First-principles data

With PET-OMAD-S (machine-learned potential), we obtain for In2Ga2As3Sb (space group P3m1) (+1.6% [1-100] uniaxial strain) (remark: without LO-TO splitting) a highest optical phonon frequency at Γ of 240 cm-1.
As measured, MgS (Fm-3m) has a highest zone-centre phonon of 240 cm⁻¹ (infrared spectroscopy). With PBEsol, we obtain for magnesium sulfide (space group P42/mnm) (remark: without LO-TO splitting) a highest optical phonon frequency at Γ of 365 cm-1.
Calculations on CaGaAlSe2S2 (space group P21) with r²SCAN (remark: without LO-TO splitting) yield a highest optical phonon frequency at Γ of 446 cm-1.
Calculations on copper(III) fluoride (space group P6322) ((10-10) plane strained biaxially by -3%, remaining dimensions unchanged) with BLYP+D3(BJ) (remark: without LO-TO splitting) yield a highest optical phonon frequency at Γ of 525 cm-1.